BaAuFeF6 (C2) by HSE06 (remark: doubtful: two programs disagree under PBEsol) => a 5.926 Å, cell parameter along the b axis 10.25 Å, c-axis length 5.252 Å, D_calc 5.247 g/cc, avg. NN distance rNN 2.073 Å, average distance from Fe to its 6 nearest neighbors 1.947 Å
kagome-staircase nickel orthovanadate by r2SCAN+rVV10 => largest atomic spin magnetic moment 1.635 μ_B [observed: ordered moment 2.28 μB (single crystal, for Ni, 0.1 K, single-crystal neutron diffraction)]
VPd3 (P63/mmc), (0001) surface, 6.6 Å film by r²SCAN => avg. NN distance rNN 2.673 Å, film thickness (nucleus to nucleus) 4.471 Å, minimum distance between any two atoms 2.632 Å
V15Rh (Pm-3m), neutral C interstitial defect (C_i), supercell size: 32 atoms, chemical potential limit: V-rich by r²SCAN => defect formation energy -0.90 eV
LiFeCl4(100) surface (I-4), 11.1-Å-thick slab by r²SCAN => avg. NN distance rNN 2.218 Å, film thickness (nucleus to nucleus) 10.92 Å, minimum distance between any two atoms 2.124 Å
W5As4, (110) film, thickness of about 14 Å, with substitution of the outermost As by Sb by rev-vdW-DF2 => work function 4.40 eV
Cu4InSn2Bi (Pmm2) by MACE-MPA-0 (machine-learned potential) => ΔHf 0.02 eV atom⁻¹
MgPb7Se8 (P-1), neutral Se vacancy (site 2 of 4), 32-atom cell by PBEsol => theoretical E_LUMO − E_HOMO 0.156 eV
Sc4CoPd2Zn (R-3m), (10-10) surface, 4.0 Å film by r²SCAN => surface energy γ 1.51 J/m²
KNa2LaCl6 (R3), Pb on the Na site (Pb_Na) (site 1 of 2), site fraction 1/6 by PBEsol => ΔE_sub 3.46 eV
chalcopyrite cadmium germanium diarsenide, Al on the Ge site (Al_Ge), site fraction 1/10 by PBEsol => ΔE_sub -0.32 eV
Ir3S8 (R-3) by LDA => average DOS within approximately ±0.4 eV of the Fermi level 0.266 states/eV per atom
Ba3Mg2In7 (R-3m) by HSE03 => average DOS within approximately ±0.4 eV of the Fermi level 0.420 states/eV per atom
Sc3ZrSb2 (P-4m2), neutral interstitial Zr (Zr_i), vs. pure elements, 24 atoms/cell by PBEsol (remark: doubtful: a label or description may not fit the structure that was computed) => defect formation energy 2.85 eV
ordered Cd0.625Hg0.375Se0.5Te0.5 (Pm), As on the Te site (As_Te) (site 1 of 4), site fraction 1/8 by HSE06 => theoretical largest energy gap near the Fermi level 0.364 eV, theoretical E_LUMO − E_HOMO 0.000 eV
Mg2Th (Fd-3m), neutral Th-on-Mg antisite, 24-atom cell, Mg-rich by PET-OMat-S (machine-learned potential) => defect formation energy 0.69 eV
Ti4Co7Ge6 (Im-3m), neutral vacancy on the Co sublattice (V_Co) (4-fold site), supercell of 34 atoms by PBEsol+U (remark: doubtful: the average over energy may be far from the value at the Fermi level itself, and can even change the other way) => average DOS within approximately ±0.4 eV of the Fermi level 0.640 states/eV per atom
CaLaPt4Sn2 (P-6m2), neutral Ca antisite on the La site (Ca_La), supercell of 32 atoms by HSE06 => average DOS within approximately ±0.4 eV of the Fermi level 0.405 states/eV per atom
Ir6Sn2GeB6 (Fmmm) by PBEsol => ΔHf -0.12 eV atom⁻¹
Ti2AlC MAX phase (P63/mmc), Pb substituting for Al, 25% Pb by AM05 => average DOS within approximately ±0.4 eV of the Fermi level 0.394 states/eV per atom
SrIr2In9 (P6/mmm), neutral vacancy on the In sublattice (V_In) (10-fold site), vs. pure elements, 36 atoms/cell by MACE-MPA-0 (machine-learned potential) => defect formation energy 0.78 eV
MnAu2Ga(110) surface (Fm-3m), 4.5-Å-thick slab by LDA => total magnetic moment per atom 1.09 Bohr magnetons per atom
Sr2AuN(11-20) surface (R-3m), 7.6-Å-thick slab by rev-vdW-DF2 => IP 2.85 eV
ZnO2 (Pa-3), Ti substituting for Zn, 1 in 8 by PBEsol => a 4.898 Å, average distance from the dopant site to its 6 nearest neighbors 1.998 Å, volume change per atom 1.660 %
Cu2CdSiS4 (Pmn21), vanadium on the Cd site, site fraction 1/4 by DD-RSH-CAM => theoretical largest energy gap near the Fermi level 2.754 eV, theoretical E_LUMO − E_HOMO 2.754 eV, net spin magnetic moment per cell 3 μ_B, largest atomic spin magnetic moment 2.582 μ_B [observed: undoped Cu2CdSiS4 (orthorhombic, Pmn21): band gap 2.45 eV]
Pd3Cu4 (R-3) by r²SCAN => a 11.09 Å, c-axis length 5.140 Å
GeSSe (P21/c) by rev-vdW-DF2 => directional harmonic mean hole mass ⟨1/mh*⟩⁻¹ 0.535 m_e
scandium sesquitelluride (Sc2Te3) (R-3c), (0001) facet, 9.9-Å-thick slab by HSE06 => avg. NN distance rNN 2.882 Å, film thickness (nucleus to nucleus) 6.736 Å, minimum distance between any two atoms 2.833 Å
TiMo3S2Te6 (P3m1), Se on the Te site (Se_Te) (site 1 of 6), site fraction 1/24 by MACE-MPA-0 (machine-learned potential) (remark: doubtful: it includes the strain energy of another functional's geometry) => ΔE_sub -0.86 eV
Cd5S2Se2Te (Cm), (010) surface, 4.3 Å film by HSE06 => theoretical minimum direct band gap 2.887 eV
CaNi4Al8 (C2/m), neutral Ni vacancy, 26-atom cell, from the pure elements by r2SCAN+rVV10 => defect formation energy 2.32 eV
Sc2In3N5 (R3m), (11-20) surface, 7.0 Å film by r²SCAN => IP 4.62 eV